First-principles data

| Crystal | Space group | System | Functional | Remark | Result | measured |
|---|---|---|---|---|---|---|
| ZnGaAlSeTe3 | P1 | - | PBEsol | without LO-TO splitting | top zone-centre optical mode 336 cm^-1 | - |
| palladium selenide (PdSe2) | #14 | (001) biaxial strain, ε = -2% | optB88-vdW | - | volume 22.3 Å3/atom | unstrained PdSe2 (Pbca): volume 21.20 Å³/atom (diffraction) |
| BaIBr | #62 | - | PBEsol | - | formation energy from the elements -2.26 eV/atom | - |
| RbBiSeTe | #160 | - | PBEsol | - | volume 34.5 Å3/atom | - |
| BaSrAl2Ga2O8 | P-3 | - | rMS-RPBEl | - | formation energy from the elements -2.53 eV/atom | - |
| ordered Zr0.5Ti0.5N | #12 | - | PBEsol+DMFT | - | largest screened d-shell local moment in the paramagnetic phase 0.088 Bohr magnetons; largest instantaneous d-electron local moment 1.415 Bohr magnetons; quasiparticle mass enhancement 1.124 | - |
| silver gallium aluminum selenide (Ag2GaAlSe4) | #121 | - | r2SCAN+D4+SOC | - | formation energy from the elements -0.59 eV/atom | - |
| InAl3P3As | #38 | pressure: 2 GPa | r2SCAN | - | lowest ω_opt(Γ) (< 0 if imaginary) 58.69 cm^-1; mean phonon thermal conductivity κ_ph at a temperature of 300 K 31.93 W/m-K; average κ_L at room temperature (isotopically pure) 31.99 W/m-K | - |
| Y-Zr-Rh compound Y2ZrRh3 | #164 | - | PET-OMat-S (machine-learned potential) | - | volume 19.4 Å3/atom | - |
| In4NAs3 | #25 | - | r2SCAN+D3(BJ) | - | calculated bandgap energy 0.00 eV | - |
| La3CuGe3 | Imm2 | -1% biaxial strain in the (001) plane | r2SCAN+SOC | - | mean density of states in a window of roughly ±0.2 eV centred on E_F 0.766 states/eV per atom | - |
| Sc-Li-Ga compound Sc2LiGa | #139 | - | r2SCAN | - | mean density of states in a window of roughly ±0.4 eV centred on E_F 0.746 states/eV per atom; maximum zone-centre phonon frequency ω_max of the modelled cell 371.7 cm^-1 | - |
| Cu2InBTe2Se2 | #1 | - | PET-OMAD-S (machine-learned potential) | without LO-TO splitting | top zone-centre optical mode 520 cm^-1 | - |
| magnesium mercury tin phosphide (MgHgSn2P4) | #82 | -0.8% [001] uniaxial strain | HSE06 | - | volume 25.1 Å3/atom | - |
| SrAgPd2Ga | I-4m2 | - | r2SCAN | - | formation energy from the elements -0.47 eV/atom | - |
| magnesium mercury sulfide (MgHg2S3) | #156 | - | AM05 | doubtful: the gap is so narrow that the bands may be inverted | CBM effective mass 0.05 m_e | - |
| CsNaK2I4 | P2/m | - | HSE06 | - | lowest ω_opt(Γ) (< 0 if imaginary) 19.02 cm^-1 | - |
| lutetium gallium oxide (LuGaO3) | #155 | - | r2SCAN | - | formation energy from the elements -2.85 eV/atom | - |
| indium gallium aluminum antimonide (InGa2Al2Sb5) | #119 | - | vdW-DF-C09 | doubtful: the gap is so narrow that the bands may be inverted | CBM effective mass 0.02 m_e | - |
| Ga5P4Sb | R3m | at 4.5 GPa | PET-MAD-S 1.6 (machine-learned potential) | - | lowest ω_opt(Γ) (< 0 if imaginary) 41.63 cm^-1 | - |
| BaRh2Sn | R-3m | +1.5% uniaxial strain along [0001], other dimensions held | PET-OMAD-S (machine-learned potential) | - | ΔE vs. the undeformed cell 1.406 meV per atom; uniaxial stress (+ tensile, − compressive) 1.203 GPa | - |
| scandium indium aluminum nitride (Sc2InAlN4) | #160 | - | r2SCAN | - | formation energy from the elements -1.35 eV/atom | - |
| Zr-Pt-Au compound Zr2PtAu | #123 | - | PET-MAD-S 1.6 (machine-learned potential) | doubtful: it relaxed to a cell whose proportions differ from the given one's by over 8% | lowest ω_opt(Γ) (< 0 if imaginary) 18.55 cm^-1 | - |
| Pb3Ge5 | R3m | - | r2SCAN | - | volume 28.4 Å3/atom | - |
| silver tin antimonide (Ag4SnSb) | #123 | (110) biaxial strain, ε = +0.5% | r2SCAN | - | mean density of states in a window of roughly ±0.2 eV centred on E_F 0.335 states/eV per atom; ΔE vs. the undeformed cell 0.285 meV per atom; average in-plane stress (σ_xx + σ_yy)/2 (tensile > 0) 0.446 GPa | - |
| La4N2S3 | #15 | +1.5% [010] uniaxial strain | PBEsol | - | ΔE vs. the undeformed cell 1.779 meV per atom; uniaxial stress (+ tensile, − compressive) 1.644 GPa | - |
| lithium copper oxide (Li5CuO4) | #12 | - | evGW@r2SCAN | - | calculated bandgap energy 4.61 eV | - |
| Pb2Sn2Se2TeS | #8 | -0.8% [010] uniaxial strain | PET-OMAD-S (machine-learned potential) | - | lowest ω_opt(Γ) (< 0 if imaginary) 34.22 cm^-1 | - |
| Li-Nb-Ir-Tl compound LiNbIrTl | #216 | - | PBEsol | - | volume 16.0 Å3/atom | - |
| InGeTe2 | #166 | +1% [1-100] uniaxial strain | PBEsol | - | calculated bandgap energy 0.00 eV | - |
| Cs2Rb2KNa3S4 | Fmm2 | - | r2SCAN | - | hole effective mass (harmonic mean over directions) 1.898 m_e; maximum zone-centre phonon frequency ω_max of the modelled cell 214.3 cm^-1; E_mix (ref. CsRbNa2S2 and CsRbK2S2, both P4mm) 14.74 meV per atom | - |
| strontium zinc oxide (Sr4ZnO5) | #139 | - | MACE-MPA-0 (machine-learned potential) | - | lowest ω_opt(Γ) (< 0 if imaginary) -234.1 cm^-1 | - |